Computed values

TaTiMo2Si4 (tantalum titanium molybdenum silicide) in Pm was studied in TM, where its calculated VBM–CBM gap equals 0.00 eV.

Within PET-OMat-S (machine-learned potential), Co4AlGa2Ge (cobalt aluminum gallium germanide) in Pmmm is found to have a Hill-averaged shear modulus G_H of 49.98 GPa, an aggregate Young's modulus Y (VRH) of 136.1 GPa, a maximum zone-centre vibrational frequency of the computational cell of 334.0 1/cm, a ν (Hill average) of 0.361, a v_L (polycrystal) of 5.290 km/s and a polycrystalline shear wave velocity of 2.465 km/s.

intermetallic LaPdGaAl2 in Imm2 was studied in r2SCAN meta-GGA, where its cell length a equals 4.327 Å, its lattice parameter b equals 4.408 Å, its cell parameter along the c axis equals 10.63 Å, its calculated density equals 6.042 g/cm3 and its ⟨d_NN⟩ equals 2.643 Å.

Within r2SCAN meta-GGA, SrIrRhO6 (strontium iridium rhodium oxide) in P312 is found to have a volume per atom of 13.8 Å^3/atom.

Within HSE06 hybrid DFT, ScAgSSe in Cm (-2% biaxial strain in the (010) plane) is found to have a calculated VBM–CBM gap of 1.64 eV.

Within r2SCAN meta-GGA, MgLaNi2P2 (magnesium lanthanum nickel phosphide) in P-3m1 (-0.5% (11-20) biaxial strain) is found to have a volume per atom of 15.9 Å^3/atom.

As measured, VTe2 (C2/m) has a volume of 24.47 Å³/atom (diffraction). vanadium ditelluride in R3m was studied in r²SCAN+rVV10, where its volume per atom equals 26.0 Å^3/atom.

InGaO3 (indium gallium oxide) in Pcca was studied in r2SCAN meta-GGA, where its E_form equals -1.87 eV per atom.

HfZr3Nb2N6 in P-6m2 was studied in DFT (PBEsol), where its room-temperature resistivity equals 37.5 μΩ cm.

Within HSE03, AlTlSb2 (aluminum thallium antimonide) in I-42d (remark: doubtful: the gap is so narrow that the bands may be inverted) is found to have a reciprocal of the direction-averaged inverse hole effective mass of 0.039 m_0.

Within r2SCAN meta-GGA, Mg3BeSeTe3 in Pmm2 (remark: doubtful) is found to have a reciprocal of the direction-averaged inverse hole effective mass of 0.532 m_0.

Within optPBE-vdW, W2N3 in P63/mmc (remark: without LO-TO splitting) is found to have a highest Γ-point phonon frequency of 680 1/cm.

Within r2SCAN meta-GGA, intermetallic ScHfIrPd in F-43m is found to have an average DOS within approximately ±0.2 eV of the Fermi level of 0.597 states/eV per atom, an average electron speed at the Fermi level of 4.886 10⁵ m/s, a directionally averaged bare plasma frequency of 4.988 eV and a ⟨ρλ⟩ (orientational average) of 11.31 10⁻¹⁶ Ω m².

intermetallic Mo2Ru3Ag3 in Amm2 was studied in r2SCAN meta-GGA, where its cell length a equals 4.465 Å, its lattice parameter b equals 5.582 Å, its cell parameter along the c axis equals 9.901 Å, its calculated density equals 11.02 g/cm3 and its ⟨d_NN⟩ equals 2.605 Å.

When Cu3NbS4 (P-43m) is measured, a = 5.5 Å (294 K, diffraction). Within r2SCAN meta-GGA, sulvanite-type copper niobium sulfide is found to have a cell length a of 5.484 Å, a calculated density of 4.146 g/cm3 and a ⟨d_NN⟩ of 2.327 Å.

Within rigid-ion Morse (force field), ordered ZrSi0.5Ge0.5O4 in I-4m2 (biaxially strained by +2% in the (110) plane, cell otherwise fixed) is found to have a strain-induced change in total energy of 14.27 meV/atom and a mean biaxial stress (tension positive) of 9.559 GPa.

intermetallic HfTa2Nb2 in C2/m was studied in DFT-LDA, where its average DOS within approximately ±0.2 eV of the Fermi level equals 1.473 states/eV per atom.

MgZn2SeTeS in Cm was studied in r2SCAN meta-GGA, where its θ_D from elastic constants equals 264.9 K.

B4 Bi1 P2 Sb1 in P-4m2 was studied in HISS, where its volume per atom equals 14.7 Å^3/atom.

When unstrained HfO2 (phase not stated) is measured, the band gap is 6.0 eV. Within GW (G0W0 from r²SCAN), o-hafnium oxide in Pca2_1 (ε = -4.5% along [001], all other strain components zero) is found to have a calculated VBM–CBM gap of 6.33 eV.

Within r²SCAN+rVV10, TiZr2Si2 in P4/mbm is found to have an average DOS within approximately ±0.2 eV of the Fermi level of 0.913 states/eV per atom.

Within r2SCAN meta-GGA, Al1 F2 O6 Sc1 Se2 in Pm is found to have a calculated VBM–CBM gap of 4.10 eV.

InSnSb (indium tin antimonide) in P3m1 was studied in DFT (PBEsol), where its calculated VBM–CBM gap equals 0.00 eV.

Within DFT-LDA, Mg2SSe in R-3m is found to have a volume per atom of 18.5 Å^3/atom.